Calculated properties

According to DFT-r2SCAN, Al3ScGa2N4P2 (Cm) (under biaxial strain of -1% in the (001) plane) has a volume of 14.2 Å³ per atom.
According to DFT-r2SCAN, Ca4RhGa3 (Pmm2) has a volume of 25.3 Å³ per atom.
According to PET-OMAD-S (machine-learned potential), Ga6Al2N5Sb3 (R3m) has a volume of 16.2 Å³ per atom.
At the N12 level, CoTaScSi2 (C2/m) shows a volume of 14.4 Å³ per atom.
At the DFT-PBEsol level, In2Pd4LuMg (R-3m) (+1.5% [0001] uniaxial strain) shows a volume of 17.4 Å³ per atom.
At the SevenNet-0 (machine-learned potential) level, AgF2H (R-3m) shows a volume of 14.5 Å³ per atom.
According to GFN1-xTB (tight binding), Si7C5Ge2 (R3m) (P = 2 GPa) has a volume of 14.4 Å³ per atom.
According to optB88-vdW, Zn3La4 (R-3) has a volume of 27.3 Å³ per atom.
According to PET-OMat-S (machine-learned potential), Cr3Si-type AlNb3 has a volume of 17.7 Å³ per atom.
At the CHGNet 0.3.0 (machine-learned potential) level, Sn2PbSr3O9 (P-3m1) (P = 4 GPa) shows a volume of 14.2 Å³ per atom.
According to MS-B86bl, LiPd2Mn (Fm-3m) has a volume of 14.1 Å³ per atom.
At the SevenNet-0 (machine-learned potential) level, Au2CeSi2 (I4/mmm) shows a volume of 19.3 Å³ per atom. Experimentally, Au2CeSi2 (I4/mmm) has a volume of 19.16 Å³/atom (diffraction).